Computed values

RPBE gives bcc Ti a volume of 17.8 Å³ per atom. Measurements on it find a volume of 17.68 Å³/atom (298 K, diffraction). PBE+U predicts that monoclinic scandium manganese tungsten oxide ScMnWO6 (space group C2/c) has a lattice constant a of 5.256 Å, a lattice constant b of 8.714 Å, a lattice constant c of 9.246 Å and a β of the conventional cell of 91.60 °. PET-MAD-S 1.6+D3(BJ) (machine-learned potential) gives rhombohedral BiAsSe2Te (space group R3m) a formation energy of -0.17 eV per atom. rSCAN gives dhcp La (space group P63/mmc) (started as P63/mmc) (remark: doubtful: it includes the strain energy of another functional's geometry) an energy relative to the hcp structure of -32.98 meV/atom. rev-vdW-DF2 gives monoclinic tin bromide SnBr4 (space group P21/c) a calculated band gap of 2.21 eV. DFT (PBE) gives monoclinic SnSi7C8 (space group Pm) (sheared by +2.25% between the [010] and [001] axes) (remark: without LO-TO splitting) a highest zone-center phonon frequency of 896 cm⁻¹. PET-MAD-S 1.6+D3(BJ) (machine-learned potential) gives monoclinic SnSiO4 (space group P2) ((001)-plane biaxial strain: +1%) a volume of 14.7 Å³ per atom. GFN1-xTB (tight binding) gives rhombohedral B2NP (space group R3m) ((0001)-plane biaxial strain: -1.5%) (remark: without LO-TO splitting) a highest zone-center phonon frequency of 969 cm⁻¹. revTPSS predicts that tetragonal lead strontium titanium oxide PbSrTi2O6 (space group P4/mmm) (at 20 GPa) has a hole mass (harmonic mean over directions) of 0.454 m_e. DFT (PBE) gives rhombohedral In2PAs (space group R3m) (remark: doubtful: it includes the strain energy of another functional's geometry) a formation energy of -0.22 eV per atom. DFT (PBE) gives monoclinic Mg-Co-In compound Mg2Co11In7 (space group P2/m) a formation energy of 0.13 eV per atom. DFT (PBEsol) predicts that tetragonal niobium telluride NbTe4 (space group P4/mcc) has a volume of 28.6 Å³ per atom. In experiments on NbTe4 (P4/mcc), the volume is 27.67 Å³/atom (diffraction).